Ni3Pb2S2 (R-3m): calculated and measured properties

Density
- calculated, PBEsol: 9.053 g/cm³
- calculated, r2SCAN+rVV10: 8.92 g/cm³
- calculated, PBE: 8.431 g/cm³
- calculated, r2SCAN: 8.73 g/cm³
- measured: 8.86 g/cm³ (rhombohedral (shandite), mineral, calculated from X-ray cell)
- measured: 8.828 g/cm³ (rhombohedral (shandite), calculated from X-ray cell)

Lattice constant a
- calculated, PBEsol: 5.554 Å
- calculated, PBE: 5.69 Å
- calculated, r2SCAN: 5.632 Å
- measured: 5.576 Å (β, shandite, 298 K, natural specimen, X-ray diffraction)
- measured: 5.591 Å (powder X-ray diffraction)
- measured: 5.565 Å (shandite)

Lattice constant c
- calculated, r2SCAN: 13.59 Å
- calculated, PBE: 13.77 Å
- calculated, PBEsol: 13.48 Å
- measured: 13.631 Å (shandite)
- measured: 13.658 Å (shandite (β), 298 K)
- measured: 13.579 Å (shandite)
- measured: 13.65 Å (shandite)